Crystal, Symmetry, Case, Method, Remark, Result, experimental value
rock-salt CaO, Fm-3m, "Cd substituting for Ca, 1 in 16", HSE06, -, calculated largest spacing between adjacent energy levels near the Fermi level 5.286 eV; calculated energy of the lowest unoccupied state relative to the highest occupied state 5.286 eV, "undoped CaO (Fm-3m): band gap 6.9 eV (direct, from optical data)"
Ga5PAs3Sb, Cm, "S substituting for Sb, 1 in 5", HSE06, -, calculated largest spacing between adjacent energy levels near the Fermi level 1.165 eV; calculated energy of the lowest unoccupied state relative to the highest occupied state 0.000 eV, -
InGaS3, #169, "Cd on the In site, 1-in-6 replacement", PBEsol+D3(BJ), -, calculated largest spacing between adjacent energy levels near the Fermi level 1.960 eV; calculated energy of the lowest unoccupied state relative to the highest occupied state 0.000 eV, undoped InGaS3 (P61): band gap 2.73 eV (imaging spectroscopic ellipsometry)
Tl2Hg3Se4, #15, -, LDA, -, calculated largest spacing between adjacent energy levels near the Fermi level 1.081 eV; calculated energy of the lowest unoccupied state relative to the highest occupied state 1.081 eV, optical gap 1.57 eV (at an unstated temperature)
rhombohedral Bi2Te3, #166, "Si on the Te site (6-fold site), 1-in-21 replacement", DD-r2SCANH, "doubtful: the k-mesh, or the interpolation on it, may be too coarse", calculated largest spacing between adjacent energy levels near the Fermi level 0.768 eV, "undoped Bi2Te3 (rhombohedral tetradymite, R-3m): band gap 0.13 eV (earlier experiments)"
Mg2CuAs2O8, P-1, "neutral F interstitial, 26-atom cell", HSE06, doubtful, calculated largest spacing between adjacent energy levels near the Fermi level 2.350 eV, -
HgCoC4N4S4, #5, -, r2SCAN+rVV10, doubtful: it relaxed to a cell whose proportions differ from the given one's by over 8%, calculated largest spacing between adjacent energy levels near the Fermi level 1.696 eV; calculated energy of the lowest unoccupied state relative to the highest occupied state 1.696 eV, -
perovskite LaZrNO2, -, "neutral N self-interstitial, supercell size: 40 atoms", r2SCAN, -, calculated largest spacing between adjacent energy levels near the Fermi level 1.137 eV; calculated energy of the lowest unoccupied state relative to the highest occupied state 1.137 eV, undoped LaZrNO2 (Pnma): band gap 2.8 eV
TiSi3C4, #156, -, r2SCAN, -, calculated largest spacing between adjacent energy levels near the Fermi level 1.042 eV; calculated energy of the lowest unoccupied state relative to the highest occupied state 1.042 eV, -
HgCN2, #14, "As on the N site (3-fold site), 1-in-16 replacement", HSE06, -, calculated largest spacing between adjacent energy levels near the Fermi level 2.776 eV; calculated energy of the lowest unoccupied state relative to the highest occupied state 2.776 eV, -
rock-salt InN, -, "vanadium on the In site, 1-in-16 replacement", revM06, "doubtful: the run may have ended in a false, metastable or unconverged electronic or spin state", calculated largest spacing between adjacent energy levels near the Fermi level 2.546 eV; calculated energy of the lowest unoccupied state relative to the highest occupied state 2.546 eV, undoped InN (P63mc): band gap 0.67 eV (direct)
BaWO4, #15, -, DD-RSH-CAM, -, calculated largest spacing between adjacent energy levels near the Fermi level 8.405 eV; calculated energy of the lowest unoccupied state relative to the highest occupied state 8.405 eV, -
fergusonite LaNbO4, -, "P on the O site (site 2 of 2), 1-in-16 replacement", GW (G0W0@HSE06), doubtful, calculated largest spacing between adjacent energy levels near the Fermi level 2.112 eV, "undoped LaNbO4 (monoclinic fergusonite, C2/c): band gap 4.35 eV (powder, UV-vis diffuse reflectance)"
CdZn2SeTe2, I-4m2, "neutral Zn-on-Cd antisite, 30-atom cell", WC, -, calculated largest spacing between adjacent energy levels near the Fermi level 0.808 eV; calculated energy of the lowest unoccupied state relative to the highest occupied state 0.808 eV, -
chalcopyrite MgGeP2, -, "Pt on the Ge site, 1-in-8 replacement", PBEsol, -, calculated largest spacing between adjacent energy levels near the Fermi level 0.544 eV; calculated energy of the lowest unoccupied state relative to the highest occupied state 0.000 eV, "undoped MgGeP2 (sphalerite, F-43m): band gap 2.0 eV"
FrPbF3, R3c, "Ga substituting for Pb, 1 in 6", B1WC, "doubtful: the run may have ended in a false, metastable or unconverged electronic or spin state", calculated largest spacing between adjacent energy levels near the Fermi level 3.193 eV; calculated energy of the lowest unoccupied state relative to the highest occupied state 0.000 eV; total magnetic moment per cell 0.500 Bohr magnetons; highest spin magnetic moment among all atomic sites 0.211 Bohr magnetons, -
Sn2TiO4, #135, "Na on the Sn site, 1-in-8 replacement", HSE06, -, calculated largest spacing between adjacent energy levels near the Fermi level 1.536 eV; calculated energy of the lowest unoccupied state relative to the highest occupied state 0.000 eV, "undoped Sn2TiO4 (P42/mbc): band gap 1.5 eV (powder, surface photovoltage spectroscopy)"
Ga3P2As, #156, "Cd on the Ga site (site 4 of 6), 1-in-18 replacement", HSE06, -, calculated largest spacing between adjacent energy levels near the Fermi level 1.431 eV; calculated energy of the lowest unoccupied state relative to the highest occupied state 0.000 eV, -
Al4N3P, #6, "neutral P on the Al site (site 2 of 4), supercell size: 32 atoms", r2SCAN+D3(BJ)-ATM, -, calculated largest spacing between adjacent energy levels near the Fermi level 1.397 eV; calculated energy of the lowest unoccupied state relative to the highest occupied state 1.397 eV, -
ZnTe, P6422, "Fe substituting for Zn, 1 in 12", HSE06, -, calculated largest spacing between adjacent energy levels near the Fermi level 1.304 eV; calculated energy of the lowest unoccupied state relative to the highest occupied state 1.304 eV; total magnetic moment per cell 4 Bohr magnetons; highest spin magnetic moment among all atomic sites 3.649 Bohr magnetons, undoped ZnTe (F-43m): band gap 2.3 eV (bulk)
Ga5Al3TeSe7, #156, "P on the Se site (site 3 of 7), 1-in-21 replacement", rVV10, -, calculated largest spacing between adjacent energy levels near the Fermi level 0.246 eV; calculated energy of the lowest unoccupied state relative to the highest occupied state 0.000 eV, -
lithium niobate-type MgTiO3, -, "Te on the Ti site, 1-in-8 replacement", HSE06, -, calculated largest spacing between adjacent energy levels near the Fermi level 3.187 eV; calculated energy of the lowest unoccupied state relative to the highest occupied state 3.187 eV, "undoped MgTiO3 (geikielite, R-3): band gap 3.7 eV"
Ba4GeTeI2, #10, "N on the Ge site, 1-in-4 replacement", HSE06, -, calculated largest spacing between adjacent energy levels near the Fermi level 0.489 eV; calculated energy of the lowest unoccupied state relative to the highest occupied state 0.000 eV, -
SrZnO2, #152, -, DD-RSH-CAM, -, calculated largest spacing between adjacent energy levels near the Fermi level 5.532 eV; calculated energy of the lowest unoccupied state relative to the highest occupied state 5.532 eV, "SrZnO2 (Pnma): band gap 3.95 eV (nanostructure, optical absorption edge)"